Simulation summary

orthorhombic TiIrO4 [Cmmm], +2% uniaxial strain along [001]
functional: MACE-MPA-0 (machine-learned potential)
remark: without LO-TO splitting
top zone-centre optical mode: 671 cm-1

orthorhombic OsRh3B8 [Amm2]
functional: SevenNet-l3i5 (machine-learned potential)
remark: without LO-TO splitting
top zone-centre optical mode: 830 cm-1

MoSTe [F-43m]
functional: SevenNet-0 (machine-learned potential)
remark: without LO-TO splitting
top zone-centre optical mode: 360 cm-1

Hg2PbP2 [P-4m2]
functional: DFT-LDA
remark: without LO-TO splitting
top zone-centre optical mode: 239 cm-1

tetragonal YLuAl2O6 [I-42m], at 15 GPa
functional: PET-OMat-S (machine-learned potential)
remark: without LO-TO splitting
top zone-centre optical mode: 853 cm-1

rhombohedral Hf2ZrS6 [R-3]
functional: vdW-DF-cx
remark: without LO-TO splitting
top zone-centre optical mode: 329 cm-1

Hf2ZrCr2N5 [R3m]
functional: MACE-MPA-0 (machine-learned potential)
remark: without LO-TO splitting
top zone-centre optical mode: 474 cm-1

rhombohedral PtTiN2 [R-3m]
functional: PET-OMat-S (machine-learned potential)
remark: without LO-TO splitting
top zone-centre optical mode: 436 cm-1

L10 PtZn [P4/mmm], -1% biaxial strain in the (001) plane
functional: GGA-PBE
remark: without LO-TO splitting
top zone-centre optical mode: 193 cm-1

hexagonal-diamond Ge, -0.75% biaxial strain in the (0001) plane
functional: SevenNet-l3i5 (machine-learned potential)
remark: without LO-TO splitting
top zone-centre optical mode: 223 cm-1
measured: unstrained Ge (4-layer polytype, P63/mmc): highest zone-centre phonon 299 cm⁻¹ (powder, Raman)

tetragonal Hg2SeTe [P-4m2], -4.5% uniaxial strain along [001]
functional: GGA-PBE
remark: without LO-TO splitting
top zone-centre optical mode: 141 cm-1

trigonal SrZn2N2 [P-3m1]
functional: GGA-PBE
remark: without LO-TO splitting
top zone-centre optical mode: 439 cm-1